First-principles data

tetragonal CrAu2Pd in P4/mmm, #123 by GGA-PBEsol => net magnetic moment 1.03 μB per atom
tetragonal CdCo3Al2 in P4/mmm, #123 by r²SCAN => resistivity at 300 K 7.7 μΩ cm
tetragonal Sc2MgZn in P4/mmm, #123 by r²SCAN => density of states within about 0.2 eV of the Fermi level 0.914 states/eV per atom, Drude plasma energy (mean over directions) 3.054 eV, Drude plasma energy (in the basal plane) 2.998 eV, Drude plasma energy (along c) 3.164 eV, resistivity times mean free path, ρλ (mean over directions) 16.46 10⁻¹⁶ Ω m², resistivity times mean free path, ρλ (in the basal plane) 16.65 10⁻¹⁶ Ω m²
LaPt2Cd2 in I4/mmm, on the lattice of LaPt2Sn2 by GGA-PBEsol (remark: doubtful) => Drude plasma energy (along c) 4.270 eV
YRhIn2 in Cmcm, +0.8% biaxial strain in the (100) plane by GGA-PBEsol => volume 21.2 Å³ per atom
trigonal ZrTiSnSe6 in P3m1, #156 by r2SCAN+D3(BJ) => lowest optical phonon at the zone centre (negative if imaginary) 19.48 cm⁻¹
tetragonal Ba2HfS2Se2 in I4/mmm, #139, -1.2% isotropic strain within the (001) plane by r²SCAN => volume 28.4 Å³ per atom
KAu2 in Imma by PET-OMAD-S (machine-learned potential) => volume 24.4 Å³ per atom [lab value: KAu2 (P63/mmc): volume = 22.34 Å³/atom (diffraction)]
hexagonal Nb4SnC2P in P-6m2, #187 by optB88-vdW => density of states within about 0.2 eV of the Fermi level 0.442 states/eV per atom
orthorhombic GaAl4N5 in Immm, #71, under uniaxial strain of -1.5% in the [010] direction by HSE => calculated smallest direct gap 4.734 eV
tetragonal Rb2BeO2 in I4/mmm, #139 by DFT-LDA => hole mass (harmonic mean over directions) 1.871 m_e
chalcopyrite silver indium disulfide, -1.5% isotropic strain within the (001) plane by PBEsol on HSE06 bands+SOC => electron mobility at 300 K (mean over directions) 505.7 cm²/(V s), electron mobility at 300 K (in the strained plane, on average) 505.9 cm²/(V s), electron mobility at 300 K (normal to the strained plane) 505.4 cm²/(V s), hole mobility at 300 K (mean over directions) 32.90 cm²/(V s), hole mobility at 300 K (in the strained plane, on average) 29.02 cm²/(V s), hole mobility at 300 K (normal to the strained plane) 40.65 cm²/(V s) [lab value: AgInS2 (I-42d): electron mobility = 150 cm²/(V s) (single crystal, 4e+15 carriers per cm³, n-type, annealed under minimum S or Se pressure)]